DFT results

ordered Ga₀.₅Al₀.₅P₀.₂₅Sb₀.₇₅ (Pmm2) by PET-MAD-S 1.6 (machine-learned potential) (remark: without LO-TO splitting) -> highest zone-center phonon 398 cm⁻¹
MgGaPO (Pca2₁) by HSE06 -> computed smallest direct gap 2.680 eV
C40 VSi2 (P6222), -2.4% uniaxial strain along [11-20] by PBEsol -> volume 12.2 Å³ per atom; vs expt.: unstrained VSi2 (P6422): volume 12.82 Å³/atom (diffraction)
In3GaAlP5 (Cm) by r²SCAN -> lowest optical phonon at the zone centre (negative if imaginary) 62.02 cm⁻¹
In₄BAs₂PSb₂ (Cm) by PET-MAD-S 1.6+D3(BJ) (machine-learned potential) -> longitudinal speed of sound in a polycrystal 4.253 km/s, transverse speed of sound in a polycrystal 2.332 km/s, elastic Debye temperature 260.7 K
Pb₄S₃O₅ (P1) by rev-vdW-DF2 (remark: doubtful: it includes the strain energy of another functional's geometry) -> energy of mixing from PbO2 and PbS2 in the Pbcn structure 234.2 meV/atom
GeSe (I4/mmm), at 2 GPa by HSE06 -> computed band gap 0.00 eV; vs expt.: GeSe (Pnma) at ambient pressure: band gap 1.2 eV (optical)
Fe₂RuZn₃ (P4/mmm), cell parameters taken from Fe₂RuAl₃ by PBEsol -> mean distance to the nearest neighbour 2.494 Å, mean distance from the Zn site to its first shell of neighbours 2.640 Å
TiRuCN (Pmm2) by TM -> formation energy -0.23 eV per atom
CaNi₂Ga (R3̄m) by WC (remark: doubtful: it includes the strain energy of another functional's geometry) -> formation energy -0.38 eV per atom
MoPd₃ (R3̄m), [11̄00], [112̄0] shear strain component = +4.5% by EAM (force field) -> lowest optical phonon at the zone centre (negative if imaginary) 51.24 cm⁻¹
ScMnFe₄ (F4̄3m) by HSE06 -> magnetic moment 2.39 μB per atom
Mg₂ScNi₃ (P4/mmm) by MACE-MPA-0 (machine-learned potential) (remark: without LO-TO splitting) -> highest zone-center phonon 293 cm⁻¹
Ir₂Ag₅ (C2/m) by r2SCAN+rVV10 -> density of states within about 0.2 eV of the Fermi level 0.739 states/eV per atom
La₆IrO₁₂ (R3̄) by HSE06 -> magnetic moment 0.16 μB per atom
TaPt8 (I4/mmm) by r²SCAN (remark: without LO-TO splitting) -> highest zone-center phonon 177 cm⁻¹